At the GGA-PBE level, Cd2Zn3Se4Te (Imm2) (remark: without LO-TO splitting) shows a highest zone-center phonon of 209 cm-1.
According to HSEsol, Sr2FeO3Cl (P4/nmm, #129) (remark: not the ground state) has a largest spin moment on one atom of 3.868 μB. Measurements on it find an ordered moment of 3.93 μB (for Fe, at 4 K, by neutron diffraction, on a powder).
At the optB88-vdW level, the (010) TaNbAsP surface (Imm2, #44) (10.2 Å film) (remark: doubtful: it includes the strain energy of another functional's geometry) shows a surface energy of 2.7 J/m2.
According to LDA, NbTe4 (P4/mcc, #124) has a formation energy of -0.3 eV/atom.
According to GGA-PBE, the (001) FeB-type YNi surface (Pnma, #62) (10.8 Å film) has a calculated band gap of 0.0 eV.
According to GGA-PBEsol, Ni3Al4 (C2/m, #12) has a volume of 14 Å³/atom.
According to GGA-PBE, a 2D slab of BiSbI6 has a calculated band gap of 2.3 eV.
At the PET-OMat-S (machine-learned potential) level, 2H-SnS2 (P-3m1, #164) (remark: doubtful: it includes the strain energy of another functional's geometry) shows a formation energy of -0.4 eV/atom. Measurements on SnS2 (P-3m1) find a formation enthalpy of -153.6 kJ/mol, or -0.5307 eV/atom (hexagonal, 298.15 K).
At the r2SCAN+D4 level, a neutral H interstitial in Sb4S3Te3 (Cm, #8) (30-atom cell, from the pure elements) (remark: doubtful: it includes the strain energy of another functional's geometry) shows a formation energy of 1.4 eV.
At the GGA-PBEsol level, the (11-20) Bh CoPt surface (6.7 Å film) shows a magnetic moment of 1.2 μB/atom.
At the GGA-PBEsol level, Mg2Pt2TiMnO8 (C2/m) shows a mean distance from Ti to its 6 nearest neighbours of 1.992 Å and a mean distance from Mn to its 6 nearest neighbours of 2.182 Å.
At the HSE06@PBE level, the (001) YGaO3 surface (C2/m, #12) (12.0 Å film) shows a calculated band gap of 3.5 eV.
At the HSE level, the (11-20) InGaP2 surface (P3m1, #156) (4.0 Å film) shows a calculated band gap of 2.6 eV. Measurements on bulk InGaP2 (alloy, F-43m) find a band gap of 1.9 eV (295 K).
According to GGA-PBEsol, Cd2HgS3 (P3m1, #156) has a formation energy of -0.5 eV/atom.
According to GGA-PBE, a 2D slab of In5GaTe2Se4 (remark: doubtful) has an electron affinity of 4.4 eV.
According to AM05, the (10-11) LaCu2 surface (P6/mmm, #191) (13.2 Å film) has a density of states within about 0.2 eV of the Fermi level of 0.729 states/eV per atom.
According to MACE-MPA-0 (machine-learned potential), the (100) Y3Au2 surface (P4/mbm, #127) (12.1 Å film) has a surface energy of 0.9 J/m2.
At the GGA-PBEsol level, YInAl10N12 (P-1, #2) (remark: doubtful: it includes the strain energy of another functional's geometry) shows an energy of mixing from YAl5N6 and InAl5N6 in the C2/m structure of -5.441 meV/atom.
At the r²SCAN level, In3Ga3Sb5As (Cm, #8) shows a volume of 31 Å³/atom.
At the optB88-vdW level, Ba2TiNbO6 (P4/mmm, #123) shows a density of states within about 0.4 eV of the Fermi level of 0.221 states/eV per atom.
At the r²SCAN level, the (010) InGaAlP3 surface (Imm2, #44) (4.0 Å film) shows an electron affinity of 3.8 eV.
At the GGA-PBEsol level, the (0001) C40 TaSi2 surface (P6_222, #180) (8.7 Å film) shows a surface energy of 2.6 J/m2.
According to r²SCAN, WMo3O12 (Cm, #8) has a hole mass (harmonic mean over directions) of 1.759 m_e.
According to HSE06@PBE, the (11-20) GaAlO3 surface (R-3, #148) (9.9 Å film) has an electron affinity of 4.5 eV.